Simulation summary

Li2BaCd2Ge2 (space group R-3m) by DFT (PBEsol) => electronic DOS in a window of about ±0.2 eV centered on the Fermi energy 0.270 states/eV per atom
SnPt2S2Se4 (space group P3m1), +1.2% uniaxial strain along [1-100] by r2SCAN+D3(BJ) => volume per atom 21.9 Å³/atom
YbMn₂Pb₂ (space group #139) by PBEsol+SOC (remark: not the ground state; 4f moments left out) => net magnetization 1.05 μB per atom
CB4Cl6O (space group R3m), at 0.5 GPa by HSE06+D3 => lattice parameter a 10.97 angstrom, c-axis length 7.433 angstrom, density 1.827 g/cm³, mean nearest-neighbour distance 1.611 angstrom, distance from carbon to the closest atom in its first coordination shell 1.131 angstrom, longest C–X distance (X = first-shell neighbor) 1.131 angstrom; vs measured: CB4Cl6O (R3m) at ambient pressure: a = 11.15, c = 7.586 Å (292 K, diffraction)
BaPdSn2 (space group Cmcm) by PET-OMat-S (machine-learned potential) => E_f -0.70 eV per atom
AuInS2 (space group P42/m) by DFT (LDA) (remark: doubtful: it relaxed to a cell whose proportions differ from the given one's by over 8%) => volume per atom 25.7 Å³/atom
MnPdPtO6 (space group P-31c), spins alternating (0001) planes by hybrid DFT (HSE06) => computed Eg 2.69 eV
Cs2HfO3 (space group P21/c) by DFT (LDA) (remark: doubtful: it includes the strain energy of another functional's geometry) => E_f -2.63 eV per atom
RbErS2 (space group R-3m), -2% uniaxial strain along [1-100] by DFT (PBEsol) => volume per atom 26.0 Å³/atom; vs measured: unstrained RbErS2 (R-3m): volume = 26.67 Å³/atom (293 K, diffraction)
Pd₃WSe₅ (space group #146) by LAK => electronic DOS in a window of about ±0.2 eV centered on the Fermi energy 0.475 states/eV per atom
cubic Sr2NiWO6 (space group Fm-3m) by DFT (r2SCAN) => net magnetization 0.20 μB per atom
ordered Cs₀.₅K₀.₅TlPb (space group #99) by PET-MAD-S 1.6 (machine-learned potential) => Hill shear modulus 7.39 GPa, polycrystalline Young's modulus (Hill) 18.72 GPa, stiffness matrix element C11 24.53 GPa, stiffness matrix element C12 11.69 GPa, stiffness matrix element C13 7.46 GPa, stiffness matrix element C33 19.80 GPa